Q: What does HSE03 give for Al2TaNbN4O2 [P1]?
A: The calculated smallest direct gap is 3.819 eV.

Q: What does HSE06@PBE give for tetragonal SiO$_{2}$ [I4$_{1}$/amd, tetragonal] ((100) in-plane biaxial strain of +4.5%, no out-of-plane cell relaxation)?
A: The calculated smallest direct gap is 7.318 eV.
Experiment gives unstrained SiO2 (P42/mnm) an optical gap of 8.75 eV (single crystal, 290 K, optical absorption threshold).

Task: estimate the PBE+D3(BJ) result for tetragonal ordered Cd$_{0.5}$Hg$_{0.5}$Cl$_{2}$ [P$\bar{4}$m2, tetragonal].
Answer: calculated smallest direct gap 1.894 eV

Q: What does r²SCAN+rVV10 give for Cd2SnMgS4 [Pmm2]?
A: The calculated smallest direct gap is 1.953 eV.

Task: estimate the GFN1-xTB (tight binding) result for an ultrathin sheet of PtS$_{2}$ (under an in-plane biaxial strain of +1.2%).
Answer: calculated smallest direct gap 1.475 eV

Q: What does PBE give for rock-salt NaI?
A: The calculated smallest direct gap is 3.733 eV.
Experiment gives it a band gap of 5.8 eV.

Q: What does HSE06 give for orthorhombic Rb$_{2}$Pd$_{3}$Te$_{4}$ [Fddd, orthorhombic]?
A: The calculated smallest direct gap is 1.357 eV.

Q: What does PBE0@PBE give for tetragonal ordered In$_{0.25}$Ga$_{0.25}$Al$_{0.5}$N [I$\bar{4}$, tetragonal] (uniaxial [100] strain of +2.4%, laterally clamped)?
A: The calculated smallest direct gap is 3.907 eV.

Task: estimate the HSE06@PBE result for orthorhombic ordered Cd$_{0.25}$Mg$_{0.75}$S$_{0.5}$Se$_{0.5}$ [Cmm2, orthorhombic] ((001) in-plane biaxial strain of +1.5%, no out-of-plane cell relaxation).
Answer: calculated smallest direct gap 3.038 eV

Q: What does HSE06 give for CdPbSSe [R3m]?
A: The calculated smallest direct gap is 1.430 eV.

Q: What does r²SCAN+D3(BJ) give for anatase-type SnO$_{2}$ [I4$_{1}$/amd, tetragonal]?
A: The calculated smallest direct gap is 2.178 eV.
Measurements on SnO2 (P42/mnm) find a band gap of 3.6 eV (n-type).

Q: What does HSE06@PBE give for hexagonal HfC [P6$_{3}$mc, hexagonal] (relaxed from P63mc polymorph 1)?
A: The calculated smallest direct gap is 1.600 eV.

Q: What does HSE06@PBE give for rhombohedral ordered InAl$_{0.5}$Ga$_{0.5}$O$_{3}$ [R3, rhombohedral] (pressure: 3 GPa)?
A: The calculated smallest direct gap is 3.888 eV.

Task: estimate the HSE06 result for orthorhombic ordered W$_{0.75}$Mo$_{0.25}$Se$_{2}$ [Pmm2, orthorhombic].
Answer: calculated smallest direct gap 1.556 eV

Task: estimate the PBEsol result for orthorhombic ZnGaAlO$_{4}$ [Imma, orthorhombic] (ε$_{biax}$ = +4.5% in the (100) plane).
Answer: calculated smallest direct gap 2.432 eV

Task: estimate the PBE result for CdI2-type MgI$_{2}$ (ε$_{biax}$ = +1% in the (0001) plane).
Answer: calculated smallest direct gap 3.619 eV

Q: What does HSE06@PBE give for a sheet of GeSb2S4 (remark: doubtful: differences from other cells or methods may come from unequal k-meshes, smearings or other settings)?
A: The calculated smallest direct gap is 0.815 eV.

Q: What does PBE0@PBE give for Zn4S3Se [P3m1] (+2% biaxial strain in the (0001) plane)?
A: The calculated smallest direct gap is 3.174 eV.

Q: What does PBE give for Ge3SSeTe [I4mm]?
A: The calculated smallest direct gap is 0.594 eV.

Task: estimate the GW (G0W0 from PBE) result for rock-salt RbH [Fm$\bar{3}$m, cubic] (ε$_{biax}$ = -0.75% in the (001) plane).
Answer: calculated smallest direct gap 5.106 eV
In the lab, unstrained RbH (Fm-3m) shows an optical gap of 4.91 eV (at an unstated temperature, by optical transmission).

Q: What does LAK give for orthorhombic ordered In$_{0.5}$Al$_{0.5}$Sb [Pmn2$_{1}$, orthorhombic] (ε$_{biax}$ = +0.75% in the (100) plane)?
A: The calculated smallest direct gap is 0.991 eV.

Q: What does PBEsol0 give for rock-salt AgCl [Fm-3m] (+1.12% shear strain between [110] and [001])?
A: The calculated smallest direct gap is 4.659 eV.
Experimentally, unstrained AgCl (Fm-3m) has a smallest direct gap of 5.15 eV.

Q: What does HSE06+D3(BJ)-ATM give for fluorite-type SrCl$_{2}$ [Fm$\bar{3}$m, cubic] (ε$_{biax}$ = -1% in the (001) plane)?
A: The calculated smallest direct gap is 6.762 eV.
Experiment gives unstrained SrCl2 (Fm-3m) a band gap of 7.5 eV.

Task: estimate the PBE0@PBE result for Hf2GeSiO8 [I-4m2].
Answer: calculated smallest direct gap 7.624 eV